α-Eu2GeS4 by PBE+U → formation energy -1.67 eV per atom
Zn3AsSb (Pm-3m) by SevenNet-0 (machine-learned potential) → formation energy 0.28 eV per atom
Fe2CoNi (P4mm) by PBEsol → formation energy 0.01 eV per atom
ordered In0.5Ga0.5S (P3m1) by LDA (remark: doubtful: it includes the strain energy of another functional's geometry) → formation energy -0.73 eV per atom
PdSn4 (Ccce) by rev-vdW-DF2 → formation energy -0.28 eV per atom [lab value: formation enthalpy = -135 kJ/mol]
SrIrCd4 (Pmma) by optB88-vdW (remark: doubtful: it includes the strain energy of another functional's geometry) → formation energy -0.21 eV per atom
ordered Hf0.5Zr0.5S2 (Pmmn) by PBE → formation energy -1.34 eV per atom
Rb2AgSbBr6 (Fm-3m) by PBEsol → formation energy -1.17 eV per atom
InGaO3 (R3c) by PBE+D3 (remark: doubtful: it includes the strain energy of another functional's geometry) → formation energy -1.70 eV per atom
lead titanate (Amm2) by SevenNet-0+D3(BJ) (machine-learned potential) → formation energy -2.40 eV per atom [lab value: PbTiO3 (distorted CaTiO3 type, P4mm): formation enthalpy = -286.5 kcal/mol, or -2.485 eV/atom (298 K)]
ordered Sn0.5Si0.25Ge0.25O2 (Pmmm) by SevenNet-0 (machine-learned potential) → formation energy -1.77 eV per atom
schiavinatoite (BNbO4) by LDA → formation energy -3.16 eV per atom
rock-salt RbBr (Fm-3m) by revPBE+D3(BJ) → formation energy -2.04 eV per atom [lab value: formation enthalpy = -389 kJ/mol, or -2.02 eV/atom (298 K)]
TaW2Mo (Pmmm) by r2SCAN (remark: doubtful: it includes the strain energy of another functional's geometry) → formation energy -0.10 eV per atom
Bi2Te2S (R3m) by r2SCAN+rVV10 → formation energy -0.31 eV per atom
TiNbCl6 (Fm-3m) by SevenNet-0 (machine-learned potential) → formation energy -1.25 eV per atom